Computed values

We ran HSE06 on platinum pernitride (PtN2) in No. 205 and found that its mean atomic volume is 9 Å³/atom.
When ScInAl2N4 in R-3m (at 2.5 GPa) is calculated with PET-OMat-S+D3(BJ) (machine-learned potential), the mean atomic volume is 10 Å³/atom.
We ran r²SCAN on Al3As3GaN in No. 160 and found that its mean atomic volume is 20 Å³/atom.
When ordered Ga0.5Al0.5P in No. 115 (at 6 GPa) is calculated with r²SCAN, the mean atomic volume is 19 Å³/atom.
When beta-tin in No. 141 is calculated with r²SCAN, the mean atomic volume is 28 Å³/atom. Measurements on it find a volume of 27.05 Å³/atom (diffraction).
We ran r2SCAN+D4 on Ca2MgN2 in No. 9 and found that its mean atomic volume is 16 Å³/atom.
We ran r²SCAN on K2FeGeTe4 in I-42m (-0.5% uniaxial strain along [001]) and found that its mean atomic volume is 33 Å³/atom.
When ordered Sn0.5Si0.5O2 in No. 82 (at 2.5 GPa) is calculated with optB88-vdW, the mean atomic volume is 15 Å³/atom.